First-principles data

crystal, symmetry, system, theory, remark, result, measured
cubic Ti6Nb21C26, Fm-3m, -, DFT-r2SCAN, -, total magnetic moment per atom 0.00 μB per atom, -
monoclinic PtSnGe, P21/c, -, DFT-r2SCAN, -, shear modulus 35 GPa; Young's modulus E 95 GPa, -
orthorhombic Ra2GeO4, Pbam, -, DFT-HSE06, -, computed energy gap 4.87 eV, -
monoclinic Fe5Co9NiSi5, P21, -, DFT-r2SCAN, the magnetic order is undecided, total magnetic moment per atom 1.44 μB per atom, -
orthorhombic BeSc2Te4(201), Pnma, -, r2SCAN+rVV10, may be polar, surface energy 0.62 J m⁻², -
MnCoPtSn, F-43m, -, DFT-r2SCAN, -, formation energy -0.37 eV/atom, -
Ti8C7, Fm-3m, -, "r2SCAN, for its lowest face", -, E_surf 1.85 J m⁻²; Φ 4.11 eV, -
orthorhombic Ca2Pt(112), Pnma, -, DFT-r2SCAN, -, WF 2.96 eV, -
double perovskite lanthanum magnesium titanate, -, -, DFT-r2SCAN, -, average volume per atom 12.2 Å³ per atom, volume 12.10 Å³/atom (diffraction)
orthorhombic LiCrSiO4, Pnma, -, DFT-HSE06, -, average volume per atom 9.6 Å³ per atom, -
tetragonal TaNb2Bi, I4/mmm, -, DFT-r2SCAN, -, formation energy 0.00 eV/atom, -
orthorhombic KMoO3, Cmcm, -, DFT-r2SCAN, -, bulk modulus B_0 155 GPa, -
YAl3Te6, P-31c, -, G0W0@r2SCAN, -, G0W0 onset of fast impact ionisation for electrons 5.9 eV; onset energy of fast impact ionization for holes (G0W0) 4.7 eV; G0W0 electron lifetime at 15 eV above the CBM 0.60 fs; computed G₀W₀ QP energy gap taken as input to the ionization rates 3.07 eV, -
monoclinic Cu16Zn8Sn7TaPTe7Se24, Cm, -, HSEsol, -, average volume per atom 23.7 Å³ per atom, -
orthorhombic CsRbCuAs, Pmn21, start: r²SCAN, G0W0@r2SCAN, -, "minimum direct G0W0 band gap (r2SCAN starting point) 1.14 eV; energy difference between the lowest direct and fundamental quasiparticle gaps (G₀W₀, r²SCAN starting point) 0.00 eV", -
monoclinic Bi2Hf35Ti11O96, Cm, -, DFT-r2SCAN, -, density 9.10 g cm⁻³; decomposition energy (negative if stable) 43 meV atom⁻¹; cohesive energy 7.37 eV/atom; electronic density of states at the Fermi level N(E_F) 0.00 per eV per atom, -
orthorhombic Ag7Po6, Pmm2, -, DFT-r2SCAN, -, total magnetic moment per atom 0.00 μB per atom, -
trigonal CsPt3In4Ga2, P3m1, -, r2SCAN+rVV10, -, density 8.97 g cm⁻³; decomposition energy (negative if stable) 71 meV atom⁻¹; cohesive energy 4.06 eV/atom; electronic density of states at the Fermi level N(E_F) 0.44 per eV per atom, -
cubic Ba2XeO6, Fm-3m, -, DFT-r2SCAN, -, formation energy -1.20 eV/atom, -
monoclinic V4CoNi3Cu4, P2/m, -, DFT-r2SCAN, -, average volume per atom 11.6 Å³ per atom, -
cubic Mn3Co20B6(110), Fm-3m, -, DFT-r2SCAN, -, surface energy 2.50 J m⁻², -
U3V2O11(SeO4)3, C2, -, r2SCAN+rVV10, -, average volume per atom 15.2 Å³ per atom, -
monoclinic KBa2ReO6, P21/c, -, DFT-HSE06, -, computed energy gap 3.51 eV, -
cubic Co21Ga2B6(111), Fm-3m, -, DFT-r2SCAN, -, surface energy 2.21 J m⁻², -
monoclinic HfNbS3, C2/m, -, DFT-r2SCAN, -, computed energy gap 0.00 eV, -
Cu4Al4Si7Se18, C2, -, r2SCAN+rVV10, -, average volume per atom 23.6 Å³ per atom, -
monoclinic silica, C2/c, -, DFT-HSE06, -, computed energy gap 7.74 eV, SiO2 (phase not stated): band gap 9.0 eV (300 K)
Cs2HgSnSe4, C2/c, -, r2SCAN+rVV10, -, shear modulus 8 GPa; Young's modulus E 21 GPa, -
Al4C2SeS, I-4, -, G0W0 with spin-orbit coupling, -, computed energy gap 2.69 eV, -
rhombohedral NbW2SeS4Cl, R3m, -, r2SCAN+rVV10, -, shear modulus 38 GPa; Young's modulus E 93 GPa, -
chalcopyrite BeGeN2, -, -, DFT-HSE06, -, computed minimum direct energy gap 4.53 eV; computed band gap with SOC 4.45 eV; density 4.99 g cm⁻³; decomposition energy (negative if stable) 6 meV atom⁻¹, "BeGeN2 (Pmc21): band gap 4.9 eV (powder, diffuse reflectance)"
monoclinic Zn2InGaAl2Sn2N8, Pc, -, r2SCAN+rVV10, -, shear modulus 85 GPa; Young's modulus E 219 GPa, -